According to rigid-ion Morse (force field), SnGe2SiO8 (P3) (at 15 GPa) has a volume of 15.8 Å³ per atom. At the PET-MAD-S 1.6 (machine-learned potential) level, WTiCN (R3m) shows a volume of 10.1 Å³ per atom. At the SevenNet-0 (machine-learned potential) level, HgCd4Mg3Se8 (Pm) (biaxial ε∥ = -2%, (010) plane) shows a volume of 28.4 Å³ per atom. At the optB88-vdW level, TaInAs2Cl2 (Pm) shows a volume of 26.8 Å³ per atom. At the GFN1-xTB (tight binding) level, W2S3Se (P3m1) (P = 3 GPa) shows a volume of 16.7 Å³ per atom. At the AM05 level, VCoSe4 (Cmmm) (P = 5 GPa) shows a volume of 17.8 Å³ per atom. According to PBEsol, LiNbO3 (R3c) (at 12 GPa) has a volume of 9.7 Å³ per atom. Experiment gives LiNbO3 (R3c) at ambient pressure a volume of 10.61 Å³/atom (293 K, diffraction). At the PBE+D3(BJ) level, VZrS2Se2 (Pm) (under uniaxial strain of -1% in the [001] direction) shows a volume of 20.0 Å³ per atom. According to PBE, cubic perovskite cesium lead bromide (biaxial ε∥ = +2%, (111) plane) has a volume of 43.9 Å³ per atom. Experimentally, unstrained CsPbBr3 (Pm-3m) has a volume of 40.45 Å³/atom (diffraction). According to PBE+D3(BJ), HfPtSe4 (P2/m) has a volume of 22.4 Å³ per atom. At the PET-OMAD-S (machine-learned potential) level, GaSc2N3 (P-3m1) (biaxial ε∥ = +1%, (0001) plane) shows a volume of 10.7 Å³ per atom. According to MACE-MPA-0 (machine-learned potential), SnGeSi3 (R3m) has a volume of 23.8 Å³ per atom. According to PBEsol, AlIn6P5As2 (R3m) (biaxial ε∥ = -1.5%, (0001) plane) has a volume of 24.8 Å³ per atom. At the PBE level, InCu2Au (F-43m) shows a volume of 16.1 Å³ per atom. At the r²SCAN level, W3MoSe12 (P4) shows a volume of 30.0 Å³ per atom. At the PBEsol level, Ti2ZrPb3O9 (Pm) (biaxial ε∥ = +2.4%, (001) plane) shows a volume of 13.6 Å³ per atom. According to PBE, Zr2HfSiO8 (I-4) has a volume of 10.9 Å³ per atom. At the PET-MAD-S 1.6 (machine-learned potential) level, Ag2CuSn (P-6m2) (at 12 GPa) shows a volume of 16.2 Å³ per atom. According to SevenNet-0 (machine-learned potential), MoW2GeSi5 (Cm) (under uniaxial strain of -3% in the [001] direction) has a volume of 13.8 Å³ per atom. At the PBEsol level, ZnNiMg (Imma) (under uniaxial strain of -1.5% in the [100] direction) shows a volume of 13.9 Å³ per atom. According to LDA, LaGe3 (Pm-3m) has a volume of 20.6 Å³ per atom. At the PBE level, ZrSi3O8 (C2/m) shows a volume of 9.2 Å³ per atom. At the PET-OMat-S (machine-learned potential) level, FeNi3 (Pmmm) shows a volume of 11.0 Å³ per atom. Experimentally, FeNi3 (Pm-3m) has a volume of 11.14 Å³/atom (diffraction). At the LDA level, Zn5Hg3Se8 (Pm) (biaxial ε∥ = +2%, (001) plane) shows a volume of 24.6 Å³ per atom. According to revPBE, SnPbZn2 (Pm) has a volume of 23.7 Å³ per atom. At the r²SCAN level, SnGe3Si2N8 (Pm) shows a volume of 12.3 Å³ per atom. At the r²SCAN level, B1 lead sulfide (P = 1.5 GPa) shows a volume of 26.0 Å³ per atom. In the lab, PbS (Fm-3m) at ambient pressure shows a volume of 26.15 Å³/atom (diffraction). At the vdW-DF-C09 level, PbZrBa2O6 (P4/mmm) shows a volume of 15.4 Å³ per atom. At the r²SCAN level, VTiZrN (P-6m2) (biaxial ε∥ = -3%, (0001) plane) shows a volume of 13.7 Å³ per atom. According to PBE+U, La2NiGeO6 (R-3) has a volume of 12.1 Å³ per atom. At the PBEsol level, sinoite (disilicon dinitride oxide) (biaxial ε∥ = +2.4%, (001) plane) shows a volume of 12.5 Å³ per atom. Experimentally, unstrained Si2N2O (Cmc21) has a volume of 11.76 Å³/atom (diffraction). At the LDA level, Mo3WS8 (Imm2) (+1% uniaxial strain along [100]) shows a volume of 17.0 Å³ per atom.